DFT results

With PET-OMat-S (machine-learned potential), we obtain for Ti6MoSb2 in P-62m a volume of 18.2 A^3/atom.
With r2SCAN, we obtain for RbKTiCl6 in I-4 a volume of 27.1 A^3/atom.
Calculations on Ti3Nb3Ge4 in Amm2 (+1% biaxial strain in the (001) plane) with PBEsol yield a volume of 16.1 A^3/atom.
Calculations on C12H16ZnN2S8 in C2/m with r2SCAN+D3(BJ) yield a volume of 13.2 A^3/atom.
In experiments on Ba4Ta2O9 (P63/m), the volume is 17.83 Å³/atom (diffraction). Calculations on Ba4Ta2O9 in P63/m with MACE-MPA-0+D3(BJ) (machine-learned potential) yield a volume of 18.0 A^3/atom.
With PET-OMat-S (machine-learned potential), we obtain for ordered NiGe0.5Si0.5 in P4/nmm (-1.5% (001) biaxial strain) a volume of 12.2 A^3/atom.
Calculations on Ti3IrPt2Si3 in P3m1 with PBEsol yield a volume of 16.8 A^3/atom.
With OFR2, we obtain for Fe4PtNi in P6/mmm (+2% (0001) biaxial strain) a volume of 12.1 A^3/atom.
With PBEsol, we obtain for Zr3NbTa6Si8 in P1 a volume of 16.1 A^3/atom.
Calculations on LaIrPdSb2 in P4/nmm (-3% uniaxial strain along [001]) with PBEsol yield a volume of 21.7 A^3/atom.
In the lab, Cr5B3 (I4/mcm) shows a volume of 9.91 Å³/atom (diffraction). Calculations on Cr5B3 in I4/mcm with PBEsol yield a volume of 8.9 A^3/atom.
Calculations on TiNb3W3Al in R3 (uniaxial strain ε = +0.75% along [11-20]) with MACE-MPA-0 (machine-learned potential) yield a volume of 16.8 A^3/atom.